Computed values

MgCr₂Te₄ in #227 by HSE → calculated least direct gap 1.31 eV
Zr3GeO8 in P-43m by HSE → calculated least direct gap 5.80 eV, density 6.12 g/cm³
Cs₂PtH₆ in #225 by HSE → calculated least direct gap 4.89 eV
Ba₂Al₂Se₅ in #121 by r²SCAN → calculated least direct gap 2.51 eV
Ag2HgSiS4 in I-4 by r2SCAN+rVV10 → calculated least direct gap 1.43 eV
ZnMoS4 in I-4 by HSE → calculated least direct gap 1.51 eV
Pb3(AsO4)2 in C2/c by r2SCANh → calculated least direct gap 4.69 eV, density 7.47 g/cm³, energy above competing phases -64 meV/atom; vs experiment: Pb3(AsO4)2 (phase not stated): density = 7.8 g/cm³
RuTa2O7 in C2/c by r2SCAN+rVV10 → calculated least direct gap 0.46 eV
Cs4LiInSn3 in Cc by HSE → calculated least direct gap 1.12 eV, calculated band gap with spin-orbit coupling 1.11 eV
Na₂MgMn₂P₂F₂ in #139 by HSEsol → calculated least direct gap 1.87 eV, density 3.44 g/cm³, energy above competing phases 22 meV/atom
KFeO₂ in #61 by r2SCAN+U → calculated least direct gap 3.64 eV
Sr₂SmMgN₃ in #4 by r²SCAN (remark: 4f levels left out) → calculated least direct gap 2.06 eV
Mg₂FeScMo₂O₈ in #51 by HSE → calculated least direct gap 1.70 eV, density 4.95 g/cm³
Na₂SnTe₂S in #36 by r2SCAN+rVV10 → calculated least direct gap 1.64 eV
Nb₃N₅ in #63 by r2SCANh → calculated least direct gap 1.97 eV, density 5.68 g/cm³
RbScS₂ in #166 by HSE → calculated least direct gap 3.69 eV
GaTiSbO₆ in #18 by r2SCAN+rVV10 → calculated least direct gap 2.15 eV
Te₂S₅ in #13 by r2SCAN+rVV10 → calculated least direct gap 1.32 eV
Li₃Mn₄CuP₄ in #111 by HSE → calculated least direct gap 1.19 eV
BaCrRuH₆ in #9 by r2SCANh → calculated least direct gap 1.86 eV, density 4.79 g/cm³, energy above competing phases -5 meV/atom
SrTaSO7 in P-1 by r²SCAN → calculated least direct gap 1.70 eV
Y(OH)₂Cl in #11 by HSE → calculated least direct gap 6.20 eV
Sr₂AlRuO₆ in #225 by HSE → calculated least direct gap 2.10 eV
Gd₂Mg₂O₅ in #58 by r²SCAN → calculated least direct gap 3.99 eV
Ir₂WO₆ in #150 by B3LYP → calculated least direct gap 2.70 eV, calculated band gap with spin-orbit coupling 2.17 eV, density 11.12 g/cm³, energy above competing phases 73 meV/atom
AgRuO(PO₄) in #26 by r2SCAN+rVV10 → calculated least direct gap 0.32 eV
BaMnCuAsTe in #129 by HSE → calculated least direct gap 1.02 eV, calculated band gap with spin-orbit coupling 0.86 eV
Sr₂VO₄F in #33 by r²SCAN → calculated least direct gap 3.97 eV
LiMn2O4 in Pnma by r2SCAN+U → calculated least direct gap 0.77 eV; vs experiment: LiMn2O4 (Fd-3m): band gap = 1.2 eV
K2ZnH2O in Cmcm by HSE → calculated least direct gap 4.22 eV
CsSr₄YAs₄ in #11 by r²SCAN → calculated least direct gap 1.86 eV
orthorhombic La₂Ti₂O₇ in #36 by HSE → calculated least direct gap 4.61 eV, calculated band gap with spin-orbit coupling 4.44 eV; vs experiment: La2Ti2O7 (P21): optical gap = 4.05 eV (from a Tauc plot, at an unstated temperature, by diffuse reflectance, on a powder); La2Ti2O7 (monoclinic perovskite, P21): band gap = 3.8 eV